Computed values

1. Ta10MoW (space group P-1): HSE06 hybrid DFT calculated E_gap 0.00 eV
2. ClHNa2O (space group P2_1/m): DFT (PBEsol) E_f -1.56 eV per atom
3. HgCN2 (space group R-3m): HSE06 hybrid DFT calculated direct band gap 2.204 eV
4. sodium platinum sulfide NaPt2S3 (space group R-3m), on the lattice of NaPt2Se3: r²SCAN0 calculated E_gap 2.69 eV
5. Mg3Cd2Se5 (space group I-4m2): DFT (PBEsol) calculated direct band gap 1.456 eV
6. ZrTaSi (space group I4/mmm), +3% shear strain between [001] and [100]: HSE06 hybrid DFT lowest zone-center optical phonon frequency (negative if imaginary) 135.7 cm-1
7. CPbSi6 (space group P3m1): HSE06 hybrid DFT average DOS within approximately ±0.2 eV of the Fermi level 0.183 states/eV per atom
8. calcium palladium phosphide CaPd2P4 (space group I4/mmm): HSE06 hybrid DFT bulk modulus K 102 GPa
9. Hf-Au-Al compound HfAuAl (space group F-43m): DFT (PBEsol) mean atomic volume 20.0 Å3/atom
10. CdZn2S3 (space group I-4m2): r2SCAN meta-GGA effective mass of electrons 0.18 mₑ
11. lead cadmium selenide PbCd5Se6 (space group R3): HSE06 hybrid DFT calculated direct band gap 1.963 eV
12. Cd2HgZnS4 (space group R3m), +3% uniaxial strain along [1-100]: HSE06 hybrid DFT lowest zone-center optical phonon frequency (negative if imaginary) 28.49 cm-1
13. barium zirconium oxide BaZrO3 (space group R-3): r2SCAN meta-GGA (remark: without LO-TO splitting) highest-frequency Γ mode without LO–TO splitting 649 cm-1; vs measured: BaZrO3 (cubic perovskite, Pm-3m): highest zone-centre phonon = 516 cm⁻¹ (single crystal, infrared reflectivity with Kramers-Kronig analysis)
14. TaRu3 (space group Pm-3m): r2SCAN meta-GGA E_f -0.20 eV per atom
15. Au2In2SeTe3 (space group P1): DFT (PBEsol) E_f -0.16 eV per atom
16. In2GaAlSb4 (space group Amm2): DFT-LDA bulk modulus K 50 GPa
17. silver scandium sulfide AgScS2 (space group P-4m2): HSE06 hybrid DFT calculated E_gap 2.81 eV
18. PS2SeZn (space group C2/m): r²SCAN+D4 directionally averaged hole effective mass (harmonic mean) 0.652 mₑ
19. magnesium beryllium cadmium telluride Mg4BeCdTe6 (space group Cm): optPBE-vdW E_f -0.75 eV per atom
20. Ag-Ga-Al compound Ag2GaAl2 (space group P-3m1), on the lattice of Pd2GaAl2: optB88-vdW calculated E_gap 0.00 eV
21. niobium nickel boride NbNiB4 (space group Cmmm), on the lattice of ZrNiB4: DFT (PBEsol) average nearest-neighbor distance 1.900 Å, mean Nb-site bond distance (CN = 14) 2.567 Å
22. t-Se, -0.75% uniaxial strain along [1-100]: rVV10 (remark: doubtful: it relaxed to a cell whose proportions differ from the given one's by over 8%) strain energy per atom 0.092 meV per atom, axial stress under uniaxial loading (tensile positive) -0.150 GPa
23. AsBi2N (space group P4/mmm): PET-OMat-S (machine-learned potential) G_VRH 39.05 GPa, modulus of elasticity (Hill average) 102.0 GPa, elastic stiffness coefficient c11 141.3 GPa, elastic stiffness coefficient c12 91.76 GPa, elastic stiffness coefficient c13 33.48 GPa, elastic stiffness coefficient c33 191.5 GPa
24. A15 PtTa3: WC mean atomic volume 17.0 Å3/atom